Calculated properties

We ran PBEsol on R8 germanium and found that its a-axis lattice constant is 9.862 Å, its c is 5.863 Å, its calculated density is 5.862 g/cc, its mean NN distance is 2.484 Å and its closest contact distance among atoms other than hydrogen is 2.484 Å. Experimentally, Ge (diamond, Fd-3m) has a density of 5.32 g/cm³ (298 K).
We ran PBEsol on CaAl2Si2 (P-3m1) and found that its a-axis lattice constant is 4.131 Å, its c is 6.983 Å, its calculated density is 2.417 g/cc, its mean NN distance is 2.602 Å and its minimum interatomic distance is 2.502 Å. When CaAl2Si2 (P-3m1) is measured, a = 4.137, c = 7.131 Å (trigonal CaAl2Si2-type, 298 K, single crystal X-ray diffraction).
When ordered Hf$_{0.5}$Ti$_{0.5}$Si$_2$ (F222, orthorhombic) is calculated with PBEsol, the a-axis lattice constant is 4.894 Å, the b-axis lattice constant is 8.379 Å, the c is 8.690 Å, the calculated density is 6.314 g/cc, the mean NN distance is 2.575 Å and the minimum interatomic distance is 2.561 Å.
We ran r²SCAN on a C-for-N substitution (C$_\text{N}$) (next to 3 Al and 1 In) in InAl$_2$N$_2$P (P3m1, trigonal) (dopant: C, 25%) and found that its a-axis lattice constant is 3.457 Å, its c is 8.934 Å, its average of the 4 shortest interatomic distances from the doping site is 2.086 Å and its volumetric strain based on volume per atom is 1.200 %.